| Formula | Symmetry | System | experiment | Theory | Remark | Result |
|---|---|---|---|---|---|---|
| SrPbHf2O6 | P4/mmm | - | - | GGA-PBE | - | volume 14.4 Å³/atom |
| AlNbAs2Br2 | - | sheet | - | GGA-PBEsol | - | lattice constant a 3.574 Å; lattice constant b 6.271 Å; mean distance to the nearest neighbour 2.522 Å; height between the outermost atoms 3.334 Å; shortest distance from Br to its first shell of neighbours 2.614 Å; longest distance from Br to its first shell of neighbours 2.796 Å |
| LiPN2 | I-42d | -1% biaxial strain in the (001) plane | - | optB88-vdW | - | mean electron effective mass 0.45 m_e |
| MgEuAg | Pnma | - | a = 7.774, b = 4.63, c = 8.988 Å (X-ray diffraction, on the paper's own axes) | PBE+U | - | lattice constant a 7.762 Å; lattice constant b 4.741 Å; lattice constant c 8.934 Å |
| InGaAlAs3 | P3m1 | - | - | DFT-LDA | without LO-TO splitting | highest zone-center phonon frequency 361 cm-1 |
| Al2PAs | R3m | biaxially strained by +2.4% in the (0001) plane, cell otherwise fixed | - | GFN1-xTB (tight binding) | - | energy relative to the unstrained cell 12.01 meV/atom; mean in-plane stress, positive in tension 3.502 GPa |
| tin(IV) oxide (SnO2) | P42/nmc | constrained to the ZrO2 lattice | unstrained SnO2 (rutile, P42/mnm): highest zone-centre phonon 779.2 cm⁻¹ (powder, Raman) | vdW-DF-cx | without LO-TO splitting | highest zone-center phonon frequency 695 cm-1 |
| B4SbP3 | P-43m | +1% biaxial strain in the (110) plane | - | HSE06@PBE | - | calculated smallest direct gap 1.493 eV |